First-principles data

IrI3 (space group R-3) | rVV10 | volume 33.3 Å³ per atom
MnFe3CoNi (space group Amm2) | DFT (PBEsol) | volume 10.8 Å³ per atom
InGaAl2P4 (space group R3m) | DFT (r2SCAN) | volume 21.7 Å³ per atom
CuZrP2 (space group P4/nmm) | DFT (r2SCAN) | volume 15.1 Å³ per atom
Pd4Ag5 (space group C2/m), -1.5% biaxial strain in the (001) plane | DFT (PBEsol) | volume 15.4 Å³ per atom
CsLiTeBr4Cl2 (space group C2), at 8 gigapascals | DFT (r2SCAN) | volume 25.4 Å³ per atom
CrPt5 (space group Pm), uniaxially strained by +1.2% along [010] | DFT (PBEsol) | volume 14.8 Å³ per atom
ScTi3Co8 (space group R3m) | MACE-MPA-0 (machine-learned potential) | volume 12.8 Å³ per atom
BaAu5 (space group P6/mmm) | PET-OMat-S (machine-learned potential) | volume 23.0 Å³ per atom [measured: volume 21.23 Å³/atom (diffraction)]
C28H22O2S4 (space group P2_1/c), at 1 gigapascals | r2SCAN+D3(BJ) | volume 9.9 Å³ per atom [measured: C28H22O2S4 (P21/c) at ambient pressure: volume 10.96 Å³/atom (173 K, diffraction)]
Mo11Cr (space group Cmmm) | PET-OMat-S (machine-learned potential) | volume 15.5 Å³ per atom
Fe4Pt3Ni (space group Pmmm) | EAM (force field) | volume 12.3 Å³ per atom
NbWGe2Si2 (space group C2/m), +1.6% biaxial strain in the (001) plane | DFT (r2SCAN) | volume 15.1 Å³ per atom
Co2Ni2Cu (space group R3m) | MACE-MPA-0 (machine-learned potential) | volume 11.2 Å³ per atom
Pb2CdSnSe2S2 (space group Pm), +1.6% equibiaxial strain in (100) | DFT (PBEsol) | volume 25.2 Å³ per atom
AgIn4I5 (space group R-3m) | PET-OMat-S (machine-learned potential) | volume 39.9 Å³ per atom
AgInTeS (space group I212121), +2% uniaxial strain along [100] | PET-MAD-S 1.6+D3(BJ) (machine-learned potential) | volume 28.3 Å³ per atom
ordered Si0.5Sn0.5 (space group P-3m1) | hybrid DFT (HSE06) | volume 27.0 Å³ per atom
C10H6As4O4 (space group Fmmm) | r2SCAN+D3(BJ) | volume 14.6 Å³ per atom
Na2SiMoN4 (space group I-4) | r2SCAN-L | volume 13.4 Å³ per atom
MgCoPt2B (space group P4/mmm) | PET-OMat-S (machine-learned potential) | volume 13.5 Å³ per atom
alpha-Sr2VO4 | DFT (r2SCAN) | volume 13.1 Å³ per atom [measured: volume 13.22 Å³/atom (diffraction)]
Na2AgBiS4 (space group I-4) | DFT (PBEsol) | volume 27.0 Å³ per atom
SnGeSSe3 (space group P3m1), +0.8% biaxial strain in the (0001) plane | BEEF-vdW | volume 26.8 Å³ per atom
CeFeSi (space group P4/nmm), +2.25% equibiaxial strain in (001) | DFT (PBEsol) | volume 18.0 Å³ per atom
Pd5Cu4 (space group I4/mmm), -2% equibiaxial strain in (100) | PET-MAD-S 1.6 (machine-learned potential) | volume 13.3 Å³ per atom
CdZn4Se4Te (space group R3m), +1% equibiaxial strain in (0001) | DFT (r2SCAN) | volume 25.3 Å³ per atom
Ta2GaC MAX phase (space group P63/mmc), +2% biaxial strain in the (0001) plane | BLYP | volume 15.3 Å³ per atom
Cu2Al9 (space group P2_1/c) | EAM (force field) | volume 15.5 Å³ per atom
Mg2SnSiN4 (space group I-42m), at 4.5 gigapascals | TPSS | volume 11.9 Å³ per atom
KLaRu2O6 (space group P4/mmm) | DFT (r2SCAN) | volume 12.2 Å³ per atom
LuYAsSb (space group R3m) | MACE-MPA-0 (machine-learned potential) | volume 26.5 Å³ per atom